Simulation summary

crystal  space group  system  measured  method  remark  result
Pa<sub>3</sub>ScN<sub>4</sub>  #129  -  -  DFT (r2SCAN)  -  formation energy -1.83 eV/atom
BaSiN<sub>2</sub>  #146  -  BaSiN2 (Cmce): volume 15.09 Å³/atom (150 K, diffraction)  DFT (r2SCAN)  -  mean atomic volume 16.1 Å^3/atom
ScNd<sub>2</sub>Si<sub>2</sub>  #127  -  -  DFT (r2SCAN)  4f moments left out  total magnetic moment per atom 0.09 μ_B/atom
La2NiSi2  Cmcm  (010) surface, no spin  -  DFT (r2SCAN)  -  surface formation energy 0.53 J/m²